We ran PET-OMAD-S (machine-learned potential) on a (100)-oriented RhTe2 surface (Pnnm, No. 58) (d_slab = 13.5 Å) and found that its surface energy is 0.97 J/m2.
When a neutral Al vacancy (site 1 of 3) in InAlN2 (P3m1) (36-atom cell, from the pure elements) is calculated with DFT-PBEsol, the formation energy is 8.01 eV.
When the neutral point defect Vac(S) in Mo2SSe3 (P3m1, No. 156) (24-site supercell, all Δμ = 0 relative to the elemental phases) is calculated with DFT-r2SCAN (remark: doubtful: it includes the strain energy of another functional's geometry), the formation energy is 3.24 eV.
We ran DFT-PBEsol on the (0001) surface of hexagonal diamond Sn (P63/mmc) (18.9 Å film, hydrogen-capped) and found that its work function is 4.41 eV.
We ran DFT (LDA) on Ti3Co3Si2Ge (P-6) and found that its formation energy is -0.85 eV/atom.
When a slab cut parallel to the (001) plane of HfTiO4 (thickness t ≈ 7 Å (ordered-cell indices), Te substitution at the outermost O sites) is calculated with optB86b-vdW+U, the electron affinity is 4.52 eV.
When HfNbW2C3 (R3m) is calculated with DFT-PBE, the lattice constant a is 3.141 Å, the lattice constant c is 30.32 Å, the density is 12.98 g/cm³, the mean distance to the nearest neighbour is 2.171 Å and the shortest distance between two atoms is 2.074 Å.
We ran WC on the point defect Pd(Ni) (next to 8 Ni and 4 Pt) in FePt2Ni5 (P4/mmm, No. 123) (x_Pd = 10%) and found that its density of states within about 0.4 eV of the Fermi level is 1.224 states/eV per atom, its spin polarisation near the Fermi level is -36.52 %, its net spin moment of the cell is 12.94 μB and its largest spin moment on one atom is 2.915 μB.
When TiSiC2 (R3m, No. 160) is calculated with DFT-PBEsol, the bulk modulus is 189 GPa.
We ran r²SCAN+SOC on a (001)-oriented rock-salt TlBr surface (Fm-3m, No. 225) (d_slab = 13.5 Å) and found that its electron affinity is 2.93 eV.
When V substituting for Re in cubic ReO3 (Pm-3m) (1 in 8) is calculated with r²SCAN+rVV10, the density of states within about 0.4 eV of the Fermi level is 0.224 states/eV per atom.
When Rb2SiF6 (Fm-3m, No. 225) is calculated with PBE0@PBE, the calculated widest gap near the Fermi level is 10.38 eV and the calculated gap between filled and empty levels is 10.38 eV.
We ran DFT-r2SCAN on a neutral C vacancy in Zr3C2 (R-3c) (30-atom cell) and found that its density of states within about 0.4 eV of the Fermi level is 0.600 states/eV per atom.
We ran DFT-PBEsol on rock-salt ZrC and found that its density of states within about 0.4 eV of the Fermi level is 0.153 states/eV per atom.
When Bh CoPt (P-6m2, No. 187) is calculated with MEAM (force field), the lowest optical phonon at the zone centre (negative if imaginary) is 130.3 cm⁻¹.
When a slab cut parallel to the (110) plane of AlAs (≈14 Å thick, As → P substitution at the outermost As sites) is calculated with DFT-r2SCAN, the electron affinity is 4.43 eV.
We ran PBE+D3(BJ) on a sheet of InGaS2 (R3m) (3 layers) and found that its mean distance to the nearest neighbour is 2.446 Å, its height between the outermost atoms is 20.74 Å and its mean spacing of the layers is 7.898 Å.
We ran MACE-MPA-0 (machine-learned potential) on DyLaRu6BC3 (P-6m2, No. 187) and found that its bulk modulus is 234 GPa.
When a (001)-oriented ScInN2 surface (I41/amd, No. 141) (d_slab = 9.1 Å) is calculated with optB86b-vdW (remark: doubtful: it includes the strain energy of another functional's geometry), the surface energy is 1.23 J/m2.
When Pt2GeSi (Pmn21, No. 31) is calculated with MACE-MPA-0 (machine-learned potential), the bulk modulus is 171 GPa.
We ran DFT-PBEsol on Sc2AlRu (P4/mmm, No. 123) and found that its density of states within about 0.4 eV of the Fermi level is 0.491 states/eV per atom, its shear modulus (Hill average) is 61.70 GPa, its Young's modulus (Hill average) is 157.7 GPa, its Poisson's ratio (Hill average) is 0.278, its longitudinal speed of sound in a polycrystal is 6.175 km/s and its transverse speed of sound in a polycrystal is 3.426 km/s.
When the (001) surface of TaNb2C3 (Immm) (14.3 Å film) is calculated with DFT-PBEsol, the work function is 3.76 eV.
When D022 NbPd3 (I4/mmm, No. 139) is calculated with DFT-PBE, the lattice constant a is 3.932 Å, the lattice constant c is 8.082 Å, the density is 10.96 g/cm³, the mean distance to the nearest neighbour is 2.780 Å and the shortest distance between two atoms is 2.780 Å. When it is measured, a = 3.895, c = 7.913 Å (diffraction).
When a neutral Si vacancy in beta-Si3N4 (P63/m) (42-atom cell, Si-rich) is calculated with DFT-PBEsol, the formation energy is 11.99 eV.